Simulation summary

Sc-Hf-Ti compound ScHf3Ti2 in No. 38 | r²SCAN+SOC | volume 21 Å³ per atom
Ca-Al-Ga compound Ca3Al4Ga2 in No. 189 | r2SCAN | formation energy -0.4 eV per atom
CsOsF6 in R-3, +1.5% uniaxial strain along [1-100] | PBEsol | lowest optical phonon at the zone centre (negative if imaginary) 39.41 cm⁻¹
In4Ga2As3Sb3 in No. 156, -1% [1-100] uniaxial strain | PET-OMat-S (machine-learned potential) (remark: without LO-TO splitting) | highest zone-center phonon 227 cm⁻¹
gallium tin selenide GaSnSe3 in No. 162 | rVV10 (remark: without LO-TO splitting) | highest zone-center phonon 217 cm⁻¹
Ir-Pt-Cu-Al compound Ir2PtCuAl2 in No. 5 | PET-OMat-S (machine-learned potential) (remark: without LO-TO splitting) | highest zone-center phonon 321 cm⁻¹
titanium silver fluoride TiAgF6 in No. 2 | HSE06 | volume 16 Å³ per atom; vs experimental value: volume 14.10 Å³/atom (diffraction)
calcium zinc phosphide CaZn2P2 in No. 164, +3% [11-20] uniaxial strain | optB88-vdW | volume 20 Å³ per atom; vs experimental value: unstrained CaZn2P2 (P-3m1): volume 19.31 Å³/atom (diffraction)
Cu-Sn compound Cu5Sn in No. 216 | HSE06 | formation energy 0.0 eV per atom
Ba-Cu-Sn compound BaCuSn3 in No. 107, -0.5% (100) biaxial strain | HSE06 | volume 27 Å³ per atom
ScCuIn in P63/mmc | HSEsol | density of states within about 0.2 eV of the Fermi level 0.438 states/eV per atom | shear modulus (Hill average) 54.83 GPa | Young's modulus (Hill average) 137.0 GPa | Poisson's ratio (Hill average) 0.249 | longitudinal speed of sound in a polycrystal 4.940 km/s | transverse speed of sound in a polycrystal 2.857 km/s
InI (indium(I) iodide) in No. 67 | rVV10 | lowest optical phonon at the zone centre (negative if imaginary) -54.19 cm⁻¹
lithium thallium gallium telluride Li2TlGaTe4 in No. 82 | PBEsol (remark: doubtful) | electron effective mass 0.44 electron masses
Mg2Sc2MoWO8 in No. 12 | r2SCAN (remark: not the ground state; doubtful: the cells may be in different spin or electronic states, so their differences needn't come from the stated change) | mean distance from Mo to its 6 nearest neighbours 2.140 Å | mean distance from W to its 6 nearest neighbours 2.120 Å
potassium rubidium mercury telluride KRbHgTe in No. 216 | PBEsol | bulk modulus 16 GPa
CsNCO in No. 160 | WC | lowest optical phonon at the zone centre (negative if imaginary) 97.98 cm⁻¹